- MnLuPO (Pmc2$_1$): r²SCAN mean atomic volume 17.4 Å³ per atom
- Mg5GeBr12 (C2/m): r2SCAN+rVV10 mean atomic volume 27.0 Å³ per atom
- InPtPd$_2$ (P4/mmm): r²SCAN mean atomic volume 16.0 Å³ per atom
- VMg$_{30}$BiO$_{32}$ (P4/mmm): r2SCAN+U mean atomic volume 9.7 Å³ per atom
- Hg$_2$BaNa$_6$ (P4/mmm): r²SCAN mean atomic volume 34.2 Å³ per atom
- PbCaSr (Pnma): r²SCAN mean atomic volume 35.7 Å³ per atom; vs measured: volume = 35.84 Å³/atom (diffraction)
- CdO (P3m1): r²SCAN mean atomic volume 16.3 Å³ per atom; vs measured: CdO (Fm-3m): volume = 12.95 Å³/atom (diffraction)
- CuSmPbSe$_3$ (Cmcm): r2SCAN+rVV10 mean atomic volume 24.5 Å³ per atom
- Ti$_{10}$Si$_7$ (P$\bar{3}$1m): r²SCAN mean atomic volume 15.2 Å³ per atom
- PdMoNbTi (P4mm): r²SCAN mean atomic volume 16.2 Å³ per atom
- Ba$_6$Se$_3$SBr$_2$ (C2/m): r2SCAN+rVV10 mean atomic volume 34.9 Å³ per atom
- C$_{18}$H$_{30}$Ag$_6$N$_4$O$_{18}$S$_2$ (P$\bar{1}$): r2SCAN+rVV10 mean atomic volume 9.5 Å³ per atom
- CaMgGa (Pmmn): r²SCAN mean atomic volume 24.6 Å³ per atom
- NaCs$_2$AsS$_4$ (C2/m): r2SCAN+rVV10 mean atomic volume 31.0 Å³ per atom
- lammerite-β (Cu$_3$As$_2$O$_8$): r2SCAN+U mean atomic volume 11.9 Å³ per atom; vs measured: volume = 11.89 Å³/atom (diffraction)
- HgTl$_2$GeCl$_6$ (P$\bar{1}$): r2SCAN+rVV10 mean atomic volume 27.3 Å³ per atom